First-principles data

At the MACE-MPA-0 (machine-learned potential) level, Au₂Al₂SeS₃ [No. 5] (lattice fixed to that of Ag₂Al₂SeS₃) shows a lowest q = 0 optical phonon frequency ν_opt (minus sign if imaginary) of 34.25 1/cm.
According to rVV10, SnAs₂Te₄ [No. 166] has a lowest q = 0 optical phonon frequency ν_opt (minus sign if imaginary) of -43.39 1/cm.
At the PBEsol level, HfNbAg [No. 129] shows an average DOS within approximately ±0.2 eV of the Fermi level of 0.816 states/eV per atom, an isotropic shear modulus μ (Hill approximation) of 56.72 GPa, a Young's modulus (Voigt–Reuss–Hill average) of 150.6 GPa, an elastic constant C11 of 209.3 GPa, an elastic constant C12 of 109.0 GPa and an elastic constant C13 of 117.9 GPa.
According to PBEsol, AlB2-type VB2 [P6/mmm] has an atomic volume of 7.7 Å³/atom. As measured, it has a volume of 7.93 Å³/atom (295 K, diffraction).
At the LDA level, HfZr₂Cu [No. 123] ((001) in-plane biaxial strain of +1.6%) (remark: without LO-TO splitting) shows a highest-frequency Γ mode without LO–TO splitting of 185 1/cm.
According to CHGNet 0.3.0 (machine-learned potential), ZnPd₂Cu [No. 225] ((110) in-plane biaxial strain of -1.6%) has an elastic strain energy of 3.757 meV per atom and an average in-plane stress (tensile positive) of -2.784 GPa.
At the HSE06 level, Cd4S3Te [Cm] shows a formation enthalpy of -0.70 eV per atom.
According to PET-MAD-S 1.6+D3(BJ) (machine-learned potential), Ti4Pt4In2BiSb [I-4] has an isotropic shear modulus μ (Hill approximation) of 50.09 GPa, a Young's modulus (Voigt–Reuss–Hill average) of 133.5 GPa, a Γ-point frequency of the computational cell's topmost phonon branch of 248.8 1/cm, a Ti₂Pt₂InSb–Ti₂Pt₂InBi mixing energy (I4̄2d endmembers as reference) of 1.660 meV per atom, a polycrystalline Poisson's ratio ν (Hill average) of 0.333 and a polycrystalline longitudinal sound velocity of 4.322 km/s.
At the LDA level, Cs₂AgBiCl₆ double perovskite ((001) in-plane biaxial strain of -2.4%, no out-of-plane cell relaxation) shows an elastic strain energy of 12.62 meV per atom and an average in-plane stress (tensile positive) of -2.684 GPa.
According to r2SCAN+rVV10, Hg₂WO₄ [No. 15] has a calculated bandgap energy of 2.02 eV.
At the r2SCAN level, La₂SeS₃ [No. 44] shows a mean nearest-neighbour (NN) separation for sulfur of 2.633 angstrom.
According to mBEEF, chalcopyrite ZnGeAs₂ has a calculated bandgap energy of 0.55 eV. Experiment gives ZnGeAs2 (I-42d) a band gap of 1.16 eV (thermal gap, extrapolated to 0 K, conductivity).